Ti₄MoIr₃ (space group Fmmm); r2SCAN (remark: doubtful: the k-mesh, or the interpolation on it, may be too coarse); a-axis length: 6.220 Å; b: 6.252 Å
K₂OsBr₆ (space group C2/m), (001)-oriented surface, 11.9 Å thick; PBEsol; magnetic moment per atom: 0.2 μB/atom
ordered LiAlSe₀.₅Te₁.₅ (space group C2); PBEsol; hole conductivity effective mass (directional harmonic mean): 0.451 m0; VRH shear modulus G: 13.25 GPa; isotropic Young's modulus in the Voigt–Reuss–Hill (VRH) scheme: 34.97 GPa; Hill-averaged Poisson ratio: 0.319; longitudinal wave velocity of the polycrystalline aggregate: 3.555 km s⁻¹; vt (polycrystal): 1.831 km s⁻¹
RbSiH₃ (space group P2₁/m); HSE06; volume: 19 Å^3/atom
LaScAgGa (space group F4̄3m), (110)-oriented surface, 7.6 Å thick; r2SCAN+SOC; surface formation energy: 1.0 J/m2
TiSe (space group Pnma); r2SCAN; volume: 18 Å^3/atom [observed: volume 17.56 Å³/atom (diffraction)]
Sc3Ir2Ga4, (001) film, about 14 Å thick (on the ordered crystal's own axes); PBEsol; a-axis length: 4.389 Å; b: 9.816 Å; average nearest-neighbor distance ⟨dNN⟩: 2.610 Å; thickness excluding van der Waals radii: 12.35 Å
CaSnF₆ (space group Fm3̄m), In_Sn, 1 of 4 replaced; r2SCAN; calculated largest eigenvalue gap in the neighborhood of the Fermi level: 6.407 eV; calculated electronic gap between occupied and empty levels: 0.000 eV
TaFePt₂ (space group I4/mmm); r2SCAN; E_f: -0.6 eV/atom
La₂Pd₄GaAs₃ (space group P4̄m2), neutral As_Pd (site 2 of 3), pure-element reservoirs, 30-atom supercell; PBEsol; defect formation enthalpy ΔHf: 1.6 eV
mitrofanovite Pt₃Te₄, Ru_Pt (next to 6 Te), 1 of 12 replaced; r2SCAN; substitutional energy: 0.9 eV
CdSnAs₂ (space group P4̄m2), neutral V_Cd, 32-atom supercell; r2SCAN+D3(BJ) (remark: doubtful); total spin moment ms of the cell: 0.173 μB; largest on-site spin moment: 0.018 μB
In₄GaBAs₆ (space group P1), neutral Ga_In (site 4 of 4), pure-element reservoirs, 36-atom supercell; optB88-vdW (remark: doubtful: it includes the strain energy of another functional's geometry); defect formation enthalpy ΔHf: -0.6 eV
ZrTi₂O₆ (space group C2); PBEsol; a-axis length: 10.33 Å; b: 5.714 Å; c lattice constant: 6.390 Å
PdPtGe (space group P4/nmm); r2SCAN; DOS near EF (about ±0.4 eV): 0.180 states/eV per atom; VRH shear modulus G: 42.02 GPa; isotropic Young's modulus in the Voigt–Reuss–Hill (VRH) scheme: 116.6 GPa; elastic tensor component C11: 219.9 GPa; elastic tensor component C12: 149.8 GPa; elastic tensor component C13: 127.2 GPa
K₂CrOF₅ (space group C2/c), neutral V_K, pure-element reservoirs, 36-atom supercell; r2SCAN; defect formation enthalpy ΔHf: 6.0 eV